First-principles data

formula, symmetry, system, theory, remark, highest Γ-point phonon frequency [cm-1], observed
Al2 Ru1, No. 164, on the lattice of Al2Cu, PET-OMAD-S (machine-learned potential), without LO-TO splitting, 355, -
Al3 As1 P1 Sb1, No. 156, -, PET-OMAD-S+D3(BJ) (machine-learned potential), without LO-TO splitting, 431, -
I6 Zn1 Zr1, No. 146, -, PBE+D3(BJ), without LO-TO splitting, 193, -
TiMoRu2, P4/mmm, -, MACE-MPA-0 (machine-learned potential), without LO-TO splitting, 267, -
Cd2 Mg2 Se1 Te3, No. 5, -, r²SCAN, without LO-TO splitting, 274, -
rock-salt strontium monotelluride, -, "+2% uniaxial strain along [111], other dimensions held", PBE, without LO-TO splitting, 107, -
β-divanadium pentoxide, -, -, PBE+D3(BJ), without LO-TO splitting, 1068, "highest zone-centre phonon = 1017 cm⁻¹ (powder, Raman spectroscopy)"
famatinite-type Ga3AlAs4, -, +2% uniaxial strain along [100], GFN1-xTB (tight binding), without LO-TO splitting, 317, -